Calculated properties

When B20 cobalt monosilicide (P2_13) (shear strain of +1.5% between the [001] and [110] directions) is calculated with PBE, the mean distance to the nearest neighbour is 2.316 Å, the shortest distance from Co to its first shell of neighbours is 2.303 Å and the longest distance from Co to its first shell of neighbours is 2.749 Å. We ran PET-OMAD-S (machine-learned potential) on PbCdSSe (P-6m2) (remark: doubtful: it includes the strain energy of another functional's geometry) and found that its formation energy is -0.32 eV/atom. When Be3SbBi (Pmm2) is calculated with PBE, the formation energy is 0.43 eV/atom. When Ti8Al2C3N3 (P3m1) is calculated with PBE, the lattice constant a is 3.041 Å, the lattice constant c is 23.50 Å, the density is 4.544 g/cm³ and the mean distance to the nearest neighbour is 2.200 Å. When a nanosheet of GeSSe is calculated with PBEsol, the density of states within about 0.2 eV of the Fermi level is 0.163 states/eV per atom. When SnGeSi10 (Cm) ((010) in-plane biaxial strain of -3.6%) is calculated with PBE, the volume is 20.7 Å³/atom. We ran PBE on NaLiTa2O6 (R3) ((10-10) in-plane biaxial strain of -3%) and found that its lattice constant c is 13.48 Å, its density is 7.234 g/cm³, its mean distance to the nearest neighbour is 1.977 Å, its shortest distance from Li to its first shell of neighbours is 2.097 Å, its longest distance from Li to its first shell of neighbours is 2.345 Å and its strain normal to the (10-10) plane is 1.815 %. When Sc2MnRh5B2 (P4/mbm) is calculated with PBE, the calculated gap between filled and empty bands at the mesh's k-points, which can be wider than the band gap (0 if under 0.1 eV) is 0.00 eV. We ran SevenNet-0 (machine-learned potential) on Pb2TiNbO6 (P4/mmm) and found that its elastic constant C44 is 59.59 GPa. We ran PBE on In2GaAl3N6 (Cm) (+1.5% biaxial strain in the (001) plane, other dimensions held) and found that its electron effective mass is 0.17 m_e. When FePt3 (P4/mmm) ((001) in-plane biaxial strain of +0.5%) is calculated with PBEsol, the magnetic moment is 0.00 μB/atom. When unstrained Fe0.25Pt0.75 (alloy, Fm-3m) is measured, the saturation moment per atom is 0.94 μB (4.2 K, magnetization). We ran MACE-MPA-0 (machine-learned potential) on NiPtGeSi (Pm) (remark: without LO-TO splitting) and found that its highest zone-center phonon is 361 cm-1. We ran GFN1-xTB (tight binding) on In2PAs (Cm) and found that its volume is 27.2 Å³/atom. When hexagonal gadolinia is calculated with r2SCAN, the bulk modulus is 145 GPa. Experiment gives Gd2O3 (cubic C-type, Ia-3) a bulk modulus of 118 GPa (Birch-Murnaghan fit with free pressure derivative 13.9, uncertainty 21 GPa, high-pressure XRD). We ran MACE-MPA-0 (machine-learned potential) on ordered CrSe0.5Te0.5 (Amm2) ((100) in-plane biaxial strain of -0.75%) and found that its energy relative to the unstrained cell is 0.751 meV/atom and its mean in-plane stress, positive in tension is -0.744 GPa. When CsCuO (Cmcm) is calculated with GW (G0W0 from LDA), the calculated band gap is 2.00 eV.